compound  space group  case  measured  theory  remark  result
LiLa$_2$FeO$_6$  R$\bar{3}$, no. 148  neutral point defect O$_\text{i}$, periodic cell with 40 atoms  -  LDA+U  not the ground state  net spin magnetisation per cell 12 Bohr magnetons; max. atomic spin moment m$_s$ 2.902 Bohr magnetons
Cu2GeSe3  Cmc21  (100) surface, 11.7 Å film  -  HSE06  -  conduction band minimum below the vacuum level 4.01 eV
ordered GaP$_{0.25}$As$_{0.75}$  Pm, no. 6  -  GaP0.25As0.75 (alloy, F-43m): band gap = 1.72 eV (film, photoluminescence)  HSE06  -  calculated widest DOS gap near the Fermi level E$_F$ 1.700 eV; calculated highest occupied to lowest unoccupied eigenvalue gap 1.700 eV
Zr$_2$Fe$_3$Ge  P6$_3$/mmc, no. 194  -  -  r2SCAN  -  density of states within about 0.4 eV of the Fermi energy 0.503 states/eV per atom; spin polarization ratio near the Fermi energy -5.08 %; max. atomic spin moment m$_s$ 2.361 Bohr magnetons
Ca$_2$HgBr$_6$  C2/m, no. 12  2D slab, 4 layers thick  -  r2SCAN+D3(BJ)  -  calculated band gap 2.48 eV
NbNi  P4/mmm, no. 123  -  -  PET-OMat-S (machine-learned potential)  -  incompressibility 178 GPa
ordered Sn$_{0.0625}$Si$_{0.4375}$Ge$_{0.5}$  P$\bar{4}$2m, no. 111  neutral point defect V$_\text{Si}$ (site 4 of 4), 32-atom supercell, elemental reference states  -  r2SCAN  -  energy of formation 2.85 eV
LiCdPSe$_4$  I$\bar{4}$, no. 82  -  -  r2SCAN+D3(BJ)  -  electron effective mass 1.11 m_e
HfZrTiTe6  P3m1  -  -  optB88-vdW  -  density of states within about 0.4 eV of the Fermi energy 0.385 states/eV per atom
ordered Ca$_2$AgIn$_{0.5}$Ga$_{0.5}$  R$\bar{3}$m, no. 166  point defect Hg$_\text{Ga}$, on 1 of 4 sublattice sites  -  r2SCAN+SOC  doubtful: it includes the strain energy of another functional's geometry  ΔE$_{sub}$ -0.44 eV
NiAu$_5$Cu$_6$  Cmmm, no. 65  (010) face, slab thickness = 17.5 Å  -  HSE06  -  WF 4.73 eV
ScZrNi2  Fm-3m  neutral Sc-on-Ni antisite, 32-atom cell  -  r2SCAN  -  density of states within about 0.4 eV of the Fermi energy 0.891 states/eV per atom
AlFe$_{19}$Si$_{12}$  Amm2, no. 38  -  -  r2SCAN+rVV10  -  density of states within about 0.4 eV of the Fermi energy 0.625 states/eV per atom; spin polarization ratio near the Fermi energy -55.50 %; max. atomic spin moment m$_s$ 2.315 Bohr magnetons
HfNb$_2$C$_3$  P$\bar{3}$m1, no. 164  -  -  HSE06  -  calculated band gap 0.00 eV
CsC  Pnma, no. 62  (010) face, slab thickness = 7.4 Å  -  PBEsol  doubtful: the cells may differ in a second way, such as a distortion that only some of them made, so their differences needn't come from the stated change  conduction band minimum below the vacuum level 0.78 eV
Pt2ZnGe2  P-3m1  (10-10) surface, 11.2 Å film  -  r2SCAN  doubtful  density of states within about 0.2 eV of the Fermi energy 0.359 states/eV per atom
ordered Hf$_{0.75}$Zr$_{0.25}$Co  R$\bar{3}$m, no. 166  neutral point defect V$_\text{Hf}$ (site 1 of 2), 32-atom supercell, elemental reference states  -  r2SCAN  -  energy of formation 3.34 eV
ordered Cd$_{0.625}$Zn$_{0.375}$Se  P3m1, no. 156  -  -  HSE06  -  calculated widest DOS gap near the Fermi level E$_F$ 1.635 eV; calculated highest occupied to lowest unoccupied eigenvalue gap 1.635 eV
Nb$_5$O$_2$  I4/mmm, no. 139  -  -  r2SCAN+D3(BJ)  -  mean atomic volume 13.8 A^3/atom
ordered Ba$_{0.8}$Sr$_{0.2}$Zn  P4/mmm, no. 123  -  -  r2SCAN  -  E$_f$ -0.16 eV/atom
TiNiAl$_2$  P3m1, no. 156  neutral point defect Ni$_\text{Al}$ (12-fold site), periodic cell with 36 atoms  -  r2SCAN+rVV10  -  density of states within about 0.4 eV of the Fermi energy 0.623 states/eV per atom
TiAu$_9$  C2/m, no. 12  neutral point defect V$_\text{Au}$ (site 1 of 5), periodic cell with 30 atoms  -  r2SCAN  -  mean outward relaxation of the nearest neighbours around the defect -0.048 angstrom; max. displacement of host atoms 0.072 angstrom
Ag$_2$SbF$_8$  C2/m, no. 12  (001) face, slab thickness = 8.8 Å  -  r2SCAN  -  ionisation energy 7.34 eV
ordered K$_{0.5}$Na$_{0.5}$C  Pnma, no. 62  -  -  PBEsol  -  hole eff. mass (directional harmonic avg.) 1.848 m_e; arithmetic mean of the Voigt and Reuss shear moduli 13.85 GPa; modulus of elasticity (Hill average) 35.72 GPa; ν (Hill average) 0.290; speed of sound (longitudinal, polycrystalline) 4.962 km s⁻¹
VFeSb  P6$_3$/mmc, no. 194  -  -  r2SCAN+rVV10  -  density of states within about 0.2 eV of the Fermi energy 1.206 states/eV per atom; spin polarization ratio near the Fermi energy 11.02 %; max. atomic spin moment m$_s$ 2.148 Bohr magnetons
ordered ZrRhSb$_{0.5}$As$_{0.5}$  P$\bar{4}$m2, no. 115  -  -  RPA@r2SCAN  -  ΔE$_{mix}$ vs. F$\bar{4}$3m ZrRhSb and F$\bar{4}$3m ZrRhAs 20.88 meV/atom
LaCoPdP$_2$  -  (110)-oriented film, ~8 Å slab cut parallel to the {100} planes of the tetragonal parent structure  -  optB88-vdW  -  calculated band gap 0.00 eV
chalcopyrite magnesium silicon arsenide  -  point defect Nb$_\text{Mg}$, on 1 of 16 sublattice sites  -  HLE16  -  net spin magnetisation per cell 3 Bohr magnetons; max. atomic spin moment m$_s$ 2.136 Bohr magnetons
Ga$_2$GeBi  I$\bar{4}$2d, no. 122  -  -  r2SCAN+SOC  -  density of states within about 0.2 eV of the Fermi energy 0.452 states/eV per atom
BaPdAs  -  (11-20) film, about 9 Å thick, with Pt for the outermost Pd  -  HSE06  -  calculated band gap 0.00 eV
Mg5YPt  Cmcm  -  -  HSEsol  -  density of states within about 0.4 eV of the Fermi energy 0.401 states/eV per atom
MgZn$_5$S$_4$Se$_2$  Cm, no. 8  point defect Ga$_\text{Zn}$ (site 4 of 5), on 1 of 10 sublattice sites  -  TASK  -  calculated widest DOS gap near the Fermi level E$_F$ 2.537 eV; calculated highest occupied to lowest unoccupied eigenvalue gap 0.000 eV